Simulation summary

CoTe in P63/mmc, +0.75% biaxial strain in the (0001) plane by r2SCAN+SOC → volume per atom 17.4 Å^3/atom
NbRh in P4/mmm by AM05 → volume per atom 15.2 Å^3/atom; vs measured: volume 15.38 Å³/atom (diffraction)
TiLaO2S in P4/mmm by DFT (PBE) → volume per atom 15.4 Å^3/atom
Cd2ZnS3 in Imm2 by DFT (r2SCAN) → volume per atom 23.3 Å^3/atom
YNaSeTe in R3m by DFT (PBE) → volume per atom 28.9 Å^3/atom
Ni3Zn3Ge2 in Pmm2 by r2SCAN+rVV10 → volume per atom 12.5 Å^3/atom
AlGa2InO6 in R3 by MACE-MPA-0 (machine-learned potential) → volume per atom 10.3 Å^3/atom
Zn6B2C3O3 in Pmm2, at 3 GPa by PET-OMat-S (machine-learned potential) → volume per atom 11.5 Å^3/atom
rock-salt PbS, at 3 GPa by AM05 → volume per atom 25.2 Å^3/atom; vs measured: PbS (Fm-3m) at ambient pressure: volume 25.86 Å³/atom (120 K, diffraction)
B27 TiSi by DFT (r2SCAN) → volume per atom 14.8 Å^3/atom
CdHf2 in I4/mmm by RPBE → volume per atom 22.6 Å^3/atom
TiZrN2 in P4/mmm, -0.8% biaxial strain in the (001) plane by PET-OMAD-S (machine-learned potential) → volume per atom 10.5 Å^3/atom
L12 InMg3 by PET-MAD-S 1.6 (machine-learned potential) → volume per atom 22.2 Å^3/atom
BiLiO3 in R-3c by DFT (PBEsol) → volume per atom 12.0 Å^3/atom
PbVCSn in Pmm2 by DFT (PBE) → volume per atom 22.9 Å^3/atom
Li3SeS2 in P4/mmm, at 10 GPa by DFT (PBE) → volume per atom 13.6 Å^3/atom
weberite-type TaY3O7 in C2221 by DFT (PBEsol) → volume per atom 13.1 Å^3/atom; vs measured: volume 13.17 Å³/atom (diffraction)
L12 Fe3Ga in Pm-3m by DFT (PBE) → volume per atom 12.2 Å^3/atom; vs measured: volume 12.45 Å³/atom (diffraction)
Cu2SnGeO6 in R3 by PET-OMat-S (machine-learned potential) → volume per atom 10.7 Å^3/atom
Ge2SeTe in R-3m by PET-MAD-S 1.6 (machine-learned potential) → volume per atom 24.5 Å^3/atom
Ag3Ir in Cmmm, at 4 GPa by MACE-MPA-0 (machine-learned potential) → volume per atom 16.5 Å^3/atom
CoCuAl in Pm, at 2.5 GPa by SevenNet-l3i5 (machine-learned potential) → volume per atom 11.9 Å^3/atom
TiHfPbCaO6 in P-42c by MACE-MPA-0 (machine-learned potential) → volume per atom 12.9 Å^3/atom
wurtzite ZnS, -1.5% uniaxial strain along [1-100] by DFT (PBE) → volume per atom 20.1 Å^3/atom; vs measured: unstrained ZnS (P63mc): volume 19.81 Å³/atom (diffraction)
ZrTaSnSe6 in P3m1, at 4 GPa by PBE+D3(BJ) → volume per atom 21.7 Å^3/atom
CoRu5 in P-3m1 by DFT (r2SCAN) (remark: doubtful) → volume per atom 13.1 Å^3/atom
Ti3CN2 in P-3m1, +1.5% biaxial strain in the (0001) plane by DFT (r2SCAN) → volume per atom 9.9 Å^3/atom
InScSiS in P3m1 by r2SCAN+rVV10 → volume per atom 24.4 Å^3/atom
Zr2VCN2 in P-3m1 by PET-OMat-S (machine-learned potential) → volume per atom 11.4 Å^3/atom
MgZnO2 in R-3m by MACE-MPA-0 (machine-learned potential) → volume per atom 9.9 Å^3/atom
Cd2ZnS2Se in I-4m2 by DFT (PBEsol) → volume per atom 23.9 Å^3/atom
Sn2Cu3Ag3 in Pm, +1.6% uniaxial strain along [001] by DFT (PBEsol) → volume per atom 16.2 Å^3/atom